Calculated properties

* monoclinic yttrium copper telluride (YCu₂Te₃) (C2/m): HSE06 hybrid DFT computed least direct gap 0.60 eV
* monoclinic calcium aluminum oxide (CaAl₂O₄) (P2₁/m): G0W0@r²SCAN computed band gap by G0W0 8.30 eV
* hexagonal HfSbH (P6̄m2): HSE06 hybrid DFT bulk modulus in HSE06 120 GPa, shear modulus in HSE06 88 GPa, Young's modulus in HSE06 213 GPa
* DyNi4Al (Cmmm), interstitial H: r2SCAN meta-GGA (remark: 4f moments left out) binding energy of one added H atom 0.22 eV, volume that one added H atom takes up 2.8 Å³, change of the cell's net moment with one H atom added 0.00 μB
* monoclinic calcium lead niobium oxide (Ca₇PbNb₁₆O₃₂) (Cm): r²SCANh formation energy -2.85 eV per atom
* cubic zirconium rhodium boride (ZrRh₃B) (Pm3̄m): r2SCAN meta-GGA volume 13.9 Å³ per atom
* petedunnite (ZnCaSi₂O₆): HSE06 hybrid DFT computed band gap 6.17 eV
* cubic Au-Al compound Au₃Al (Pm3̄m): r2SCAN meta-GGA net magnetic moment 0.00 μB per atom
* orthorhombic PdS₂: r²SCAN+rVV10 bulk modulus 53 GPa
* antiperovskite SnCo₃C: r2SCAN meta-GGA net magnetic moment 0.58 μB per atom
* triclinic manganese tin fluoride (Mn₂₃SnF₄₈) (P1): r²SCANh band gap by r2SCANh 4.38 eV
* monoclinic HgAg₂GeTe₂Se₂ (C2): HSE06+D3 computed least direct gap 0.65 eV, computed band gap with spin-orbit coupling 0.49 eV, density 6.80 g/cm³, energy above competing phases 44 meV/atom
* orthorhombic La-Ag-Bi compound LaAg₂Bi₂ (Cmcm): r²SCAN+rVV10 net magnetic moment 0.00 μB per atom
* orthorhombic Ni-Ga-Al compound Ni₅GaAl₂ (Cmmm), (010) surface, nonmagnetic calculation: r2SCAN meta-GGA surface energy 2.14 J/m²
* hexagonal scandium copper germanide (ScCuGe) (P6₃mc): r2SCAN meta-GGA shear modulus 76 GPa, Young's modulus 186 GPa
* Zr3S (P42/n): r²SCAN+rVV10 density 6.63 g/cm³, energy above competing phases 31 meV/atom, cohesive energy 6.19 eV/atom, states at Fermi level 0.62 per eV per atom
* monoclinic BeCa₂AsP (C2/m), (100) surface: r²SCAN+rVV10 semilocal ionisation energy 3.31 eV, semilocal electron affinity 2.33 eV
* La16Bi15GaO48 (R3): B3LYP formation energy -2.44 eV per atom
* rhombohedral GaHgSbTe (R3m): r2SCAN meta-GGA shear modulus 23 GPa, Young's modulus 58 GPa
* rhombohedral magnesium indium nitride (MgIn₂N₂) (R3̄m): r2SCAN meta-GGA elongation of the equilibrium shape 1.38, flatness of the equilibrium shape 1, share of the equilibrium shape on its main form of face 97 %, mean surface energy of the equilibrium shape 0.92 J/m², formation energy of a 5 nm particle -0.224 eV per atom, sphericity of the equilibrium shape 0.804
* tetragonal bismuth gallium sulfide (BiGa₂S₄) (P4/nnc), (100) surface: r2SCAN meta-GGA ionization potential 6.53 eV
* orthorhombic strontium calcium silicide (SrCaSi) (Pnma): an optimally tuned hybrid with spin-orbit coupling computed band gap 0.79 eV
* cubic magnesium palladium antimonide (MgPd₆Sb) (Fm3̄m): r2SCAN meta-GGA bulk modulus 157 GPa
* tetragonal niobium germanide (Nb₃Ge) (P4₂/n): r²SCAN+rVV10 bulk modulus 189 GPa
* trigonal Ga₃Sr₃SbSi₂O₁₄ (P321): PBEsol ΔSCF, scaled to measurement estimated energy of Ce³⁺'s lowest 4f-5d absorption 3.63 eV
* Sb4Se3S3 (P21/m), (103) surface: the study of adsorption in HSE06+D4 (starting from r²SCAN+rVV10's structures) adsorption energy of CO by HSE06+D4 -0.13 eV
* Mg24HgZn4Ni3O32 (I4/mmm): r²SCAN+U (remark: the magnetic order is undecided) largest atomic moment 1.65 μB, magnetisation 0.04 T, lead of parallel spins over the best other order -65 meV per magnetic atom
* BaIn4Se7 (Pmn21): r²SCAN+rVV10 net magnetic moment 0.00 μB per atom
* monoclinic Hg₁₁Cs₁₂GeSb₁₂Se₃₆ (Cm): HSE06 hybrid DFT volume 34.5 Å³ per atom
* orthorhombic Sm-Cu-Sn compound Sm₃Cu₆Sn₅ (Immm): r2SCAN meta-GGA bulk modulus 92 GPa
* tetragonal cadmium zinc sulfide (CdZn₃S₄) (I4̄2m), (110) surface, against: water: band alignment in G0W0 (on r²SCAN's bands) ionisation energy by G0W0 7.32 eV, electron affinity by G0W0 4.02 eV, margin for making hydrogen at pH 7 by G0W0 0.01 eV, margin for making oxygen at pH 7 by G0W0 2.07 eV, limiting margin for splitting neutral water by G0W0 at the most stable face 0.01 eV
* Ag2ZnGeSe4 (I-4): r²SCAN+rVV10 net magnetic moment 0.00 μB per atom